DFT results

[DFT (PBEsol)] SiO2 [P21/c], -0.75% biaxial strain parallel to (100): static permittivity = 4 [experiment: unstrained SiO2 (amorphous, quartz glass): static permittivity = 3.8]
[DFT (PBEsol)] ScInZnSe3 [Cmcm] (remark: doubtful: two programs disagree under PBEsol): Poisson's ratio (Hill average) = 0.299
[MS2] ScRhGa5 [P4/mmm]: volume = 17 Å³ per atom
[DFT (PBEsol)] Nb4C3N [P4/mmm]: density of states within about 0.2 eV of the Fermi level = 0.388 states/eV per atom, shear modulus (Hill average) = 198.0 GPa, Young's modulus (Hill average) = 493.3 GPa, elastic constant C11 = 565.6 GPa, elastic constant C12 = 280.7 GPa, elastic constant C13 = 133.0 GPa
[r2SCAN+SOC] ScHfZn4 [P4/mmm]: theoretical band gap = 0.0 eV
[MACE-MPA-0 (machine-learned potential)] Hf2TiMoN4 [P2/m]: shear modulus (Hill average) = 110.1 GPa, Young's modulus (Hill average) = 287.5 GPa, Poisson's ratio (Hill average) = 0.305, longitudinal speed of sound in a polycrystal = 6.082 km/s, transverse speed of sound in a polycrystal = 3.219 km/s, elastic Debye temperature = 483.5 K
[HSE03] Co3Ga2Ge2 [Immm]: theoretical band gap = 0.0 eV
[EAM (force field)] MoAu8 [I4/mmm]: shear modulus (Hill average) = 27.20 GPa, Young's modulus (Hill average) = 77.22 GPa, elastic constant C11 = 212.6 GPa, elastic constant C12 = 120.7 GPa, elastic constant C13 = 149.3 GPa, elastic constant C33 = 178.1 GPa
[LAK] Ca2AuCuP2 [P-6m2]: density of states within about 0.2 eV of the Fermi level = 0.144 states/eV per atom
[DFT (PBEsol)] Ga3Al2As4Sb [Imm2]: longitudinal speed of sound in a polycrystal = 4.964 km/s, transverse speed of sound in a polycrystal = 2.844 km/s, elastic Debye temperature = 326.6 K
[r2SCAN+D3(BJ)] ordered BiSbSTe1.5Se0.5 [Cm] (remark: doubtful): hole mass (harmonic mean over directions) = 0.473 m_e
[DD-RSH-CAM] 2H beta-GaSe, +2% biaxial strain parallel to (10-10): theoretical smallest direct gap = 2.326 eV [experiment: unstrained GaSe (P63/mmc): smallest direct gap = 1.97 eV (powder, diffuse reflectance)]
[PET-OMAD-S (machine-learned potential)] Ti5NbRh2 [P-4m2]: shear modulus (Hill average) = 46.51 GPa, Young's modulus (Hill average) = 126.3 GPa, elastic constant C11 = 210.5 GPa, elastic constant C12 = 109.5 GPa, elastic constant C13 = 117.3 GPa, elastic constant C33 = 226.7 GPa
[r2SCAN meta-GGA] LiSnAs [R-3m]: volume = 22 Å³ per atom
[PET-OMAD-S (machine-learned potential)] Ga2AlP2As [P-3m1]: volume = 17 Å³ per atom
[r2SCAN meta-GGA] La6LuScO2 [Fm-3m]: lowest optical phonon at the zone centre (negative if imaginary) = 42.79 cm⁻¹
[PET-OMAD-S+D3(BJ) (machine-learned potential)] ordered Mg0.4Hg0.6Se0.6Te0.4 [R3m], -1.5% biaxial strain parallel to (0001) (remark: without LO-TO splitting): top optical phonon = 319 cm⁻¹
[SevenNet-l3i5 (machine-learned potential)] Cu2SiS3 [Cmc21], -3% biaxial strain parallel to (001), zero out-of-plane strain (remark: without LO-TO splitting): top optical phonon = 550 cm⁻¹
[rVV10] MnPd3 [R-3m]: net moment = 1.1 μB per atom
[r2SCAN0+SOC] Li2Nb2Se3Te [P3m1]: theoretical smallest direct gap = 1.692 eV
[TM] TiNb [Fd-3m]: volume = 17 Å³ per atom
[r2SCAN meta-GGA] Ti3S4Te2 [P3m1]: theoretical band gap = 0.0 eV
[HSE06 hybrid DFT] AgCoP [F-43m]: theoretical band gap = 0.0 eV
[DFT (PBEsol)] KNa4CuO2Se [P4/mmm] (remark: without LO-TO splitting): top optical phonon = 654 cm⁻¹